Computed values

| Crystal | Space group | Case | Functional | Result | observed |
|---|---|---|---|---|---|
| trigonal Y2CI2 | P-3m1 | - | hybrid DFT (HSE06) | theoretical bandgap energy 1.17 eV | - |
| tetragonal Eu3Ag2 | P4/mbm | - | DFT (r2SCAN) | net magnetization 4.49 μB per atom | - |
| RaTe2 | C2/c | temperature: 300, doping: 20 | a relaxation time of 10 fs in r²SCAN with spin-orbit coupling | doping-optimized n-type power factor at 300 K for a 10 fs scattering time 84.7 μW/(cm K²); power factor S²σ at optimal hole doping at 300 K for a relaxation time of 10 fs 14.5 μW/(cm K²) | - |
| cubic Ti3CdH | Pm-3m | - | DFT (r2SCAN) | theoretical density 6.00 g/cm3; formation energy with respect to competing phases 40 meV per atom; E_coh per atom 3.67 eV/atom; D(EF) 0.55 per eV per atom | - |
| cubic BaLaCrTiO6 | F-43m | - | r²SCAN+U | theoretical density 6.41 g/cm3; formation energy with respect to competing phases 37 meV per atom | - |
| monoclinic NaSbS2 | C2/c | - | DFT (r2SCAN) | mean atomic volume 24.4 A^3/atom | NaSbS2 (P-1): volume 23.95 Å³/atom (diffraction) |
| orthorhombic LiYSn | Pnma | - | DFT (r2SCAN) | theoretical density 5.12 g/cm3; E_coh per atom 3.76 eV/atom; D(EF) 0.17 per eV per atom | - |
| elpasolite Cs2LiYCl6 | Fm-3m | - | r²SCAN+rVV10 | enthalpy of formation -2.54 eV/atom | - |
| tetragonal SmTlPb2 | P4/mmm | element: Sm | a learned potential, harmonic, on a structure that the potential relaxed and DFT didn't | wavenumber of the lowest-lying q = 0 optical phonon computed with an ML potential (negative for an unstable mode) 56 cm⁻¹; MLIP highest zone-center phonon frequency without the non-analytical correction 118 cm⁻¹; lowest vibrational wavenumber among modes that double the unit cell (machine-learned force field, negative when imaginary) 36 cm⁻¹; imaginary soft-mode frequency from an ML potential (most negative value, 0 if none) 0 cm⁻¹; maximum phonon frequency (machine-learning potential) 122 cm⁻¹; MLIP-predicted mean phonon wavenumber 70 cm⁻¹ | - |
| hexagonal Mn2Ge | P6_3/mmc | - | DFT (r2SCAN) | mean atomic volume 14.4 A^3/atom | - |
| tetragonal TaV3C4 | I4/mmm | - | DFT (r2SCAN) | mean atomic volume 9.6 A^3/atom | - |
| orthorhombic Cs3AgSn4 | Ama2 | - | DFT (PBE) | enthalpy of formation -0.25 eV/atom | - |
| hexagonal TiTa2WN4 | P-6m2 | - | DFT (r2SCAN) | enthalpy of formation -1.16 eV/atom | - |
| U4Ru7As6 | Im-3m | - | DFT (r2SCAN) | net magnetization 0.00 μB per atom | - |
| rhombohedral Na2Ca2NCl3 | R-3m | - | DFT (r2SCAN) | enthalpy of formation -1.94 eV/atom | - |
| orthorhombic Sc2Pt3Si2 | Pbam | - | DFT (PBE) | theoretical density 10.65 g/cm3; formation energy with respect to competing phases -30 meV per atom; E_coh per atom 6.05 eV/atom; D(EF) 0.18 per eV per atom | - |